{"formula": "Mg2PtAl", "sg": "P6_3/mmc", "xc": "GGA-PBEsol", "formation energy from the elements [eV per atom]": -0.69}
{"formula": "Ca8Te3SeCl8", "sg": "C2/m", "xc": "r²SCAN", "formation energy from the elements [eV per atom]": -2.20}
{"formula": "Pt4Fe4Ga", "sg": "I4/mmm", "xc": "HSE", "calculated band gap [eV]": 0.00}
{"formula": "WAl3", "sg": "I4/mmm", "xc": "HSE", "atomic volume [Å³/atom]": 14.9}
{"formula": "Zr4NbC4", "sg": "I4/m", "xc": "PET-OMat-S (machine-learned potential)", "bulk modulus [GPa]": 183}
{"formula": "Zr2TiPtS8", "sg": "P2/m", "case": "+1.2% uniaxial strain along [010]", "xc": "DFT-LDA", "calculated band gap [eV]": 0.26}
{"formula": "ScPt6Cd", "sg": "P4/mmm", "xc": "GGA-PBEsol", "bulk modulus [GPa]": 225}
{"formula": "MoOF4 (molybdenum oxytetrafluoride)", "sg": "C2/c", "observed": "MoOF4 (P21/c): formation enthalpy = -1380 kJ/mol (298 K)", "xc": "rVV10", "remark": "doubtful: two programs disagree under rVV10", "formation energy from the elements [eV per atom]": -2.55}
{"formula": "silicon-III", "observed": "volume = 18.26 Å³/atom (diffraction)", "xc": "GGA-PBEsol", "atomic volume [Å³/atom]": 18.1}
{"formula": "MnRuSi", "sg": "Cm", "xc": "PBEsol+DMFT", "maximum PM-phase persistent d-shell moment [μ_B]": 2.643, "largest instantaneous d-shell magnetic moment [μ_B]": 2.997}
{"formula": "hexagonal WC", "sg": "P-6m2", "case": "+1.2% uniaxial strain along [1-100]", "observed": "unstrained WC (hexagonal, P-6m2): a = 2.9, c = 2.83 Å; unstrained WC (α, hexagonal, P-6m2): density = 15.7 g/cm³ (293 K)", "xc": "r²SCAN", "lattice parameter along the a axis [Å]": 2.936, "c [Å]": 2.833, "density [g/cc]": 15.50, "average nearest-neighbour interatomic distance [Å]": 2.200, "min. W–1NN distance [Å]": 2.200, "maximum first-shell bond length around tungsten [Å]": 2.211}
{"formula": "Pb4Sn3S7", "sg": "Imm2", "xc": "HSE", "remark": "doubtful: the gap is so narrow that the bands may be inverted", "hole effective mass (harmonic mean over directions) [m0]": 0.086}
{"formula": "CrB-type zirconium monosilicide", "observed": "volume = 17.49 Å³/atom (diffraction)", "xc": "HISS", "atomic volume [Å³/atom]": 17.3}
{"formula": "Ir6Zn3Al2Ga", "sg": "Cmmm", "xc": "GGA-PBEsol", "formation energy from the elements [eV per atom]": -0.50}
{"formula": "Mg3Hg4Se2Te5", "sg": "R3m", "case": "under uniaxial strain of +0.8% in the [0001] direction", "xc": "r²SCAN", "calculated lowest direct bandgap [eV]": 0.160}
{"formula": "GdAgOSe", "sg": "P4/nmm", "case": "(001) in-plane biaxial strain of +3%", "xc": "GGA-PBEsol", "max. atomic spin moment ms [μ_B]": 6.770, "E_strain [meV atom⁻¹]": 14.48, "average in-plane normal stress (+ tensile, − compressive) [GPa]": 4.142}
{"formula": "NbMo2SiN2", "sg": "P4mm", "xc": "GGA-PBEsol", "formation energy from the elements [eV per atom]": -0.33}
{"formula": "HfSTe", "sg": "F-43m", "xc": "HSE", "bulk modulus [GPa]": 39}
{"formula": "CaLa2GeO6", "sg": "R-3", "xc": "HSE", "calculated band gap [eV]": 6.31}
{"formula": "MgZrPd2", "sg": "I4mm", "xc": "MACE-MPA-0 (machine-learned potential)", "atomic volume [Å³/atom]": 17.8}
{"formula": "NaMn3O6", "sg": "C2/m", "xc": "GGA-PBEsol", "atomic volume [Å³/atom]": 11.7}
{"formula": "MgGeP2", "sg": "I-42d", "case": "at 6 GPa", "xc": "GGA-PBEsol", "atomic volume [Å³/atom]": 20.4}
{"formula": "CdHg3Zn4Se8", "sg": "P3m1", "case": "-1.6% biaxial strain in the (10-10) plane", "xc": "Hartree-Fock", "atomic volume [Å³/atom]": 27.8}
{"formula": "Nb2WTiO8", "sg": "Cmmm", "xc": "GGA-PBEsol", "density of electronic states g(E) within roughly 0.4 eV on either side of the Fermi level [states/eV per atom]": 0.483, "G_VRH [GPa]": 102.2, "E_VRH [GPa]": 270.7, "Poisson's ratio (Voigt–Reuss–Hill average)": 0.324, "polycrystalline P-wave velocity [km s⁻¹]": 7.636, "polycrystalline transverse sound velocity [km s⁻¹]": 3.896}
{"formula": "Ba2SnWS6", "sg": "Pmn2_1", "xc": "SevenNet-l3i5 (machine-learned potential)", "remark": "doubtful: it relaxed to a cell whose proportions differ from the given one's by over 8%", "atomic volume [Å³/atom]": 25.6}
{"formula": "FeAg8", "sg": "I4/mmm", "xc": "EAM (force field)", "bulk modulus [GPa]": 116}
{"formula": "NbWMn2", "sg": "Pm-3m", "xc": "GGA-PBEsol", "atomic volume [Å³/atom]": 13.4}
{"formula": "GdYP2", "sg": "R-3m", "case": "(0001) in-plane biaxial strain of -2.4%", "xc": "GGA-PBEsol", "atomic volume [Å³/atom]": 21.6}
{"formula": "In2Ga5PAs6", "sg": "R3m", "xc": "PET-OMAD-S (machine-learned potential)", "bulk modulus [GPa]": 61}
{"formula": "B7N2P3As2", "sg": "R3m", "xc": "GGA-PBEsol", "formation energy from the elements [eV per atom]": -0.12}
{"formula": "WCu3", "sg": "Fm-3m", "case": "-2.4% biaxial strain in the (001) plane", "xc": "r2SCAN-L", "average vF [10⁵ m/s]": 3.395, "E_strain [meV atom⁻¹]": 1.121, "average in-plane normal stress (+ tensile, − compressive) [GPa]": 0.023}
{"formula": "ScInSi2O7", "sg": "Imma", "xc": "LAK", "electron band mass [m0]": 0.54}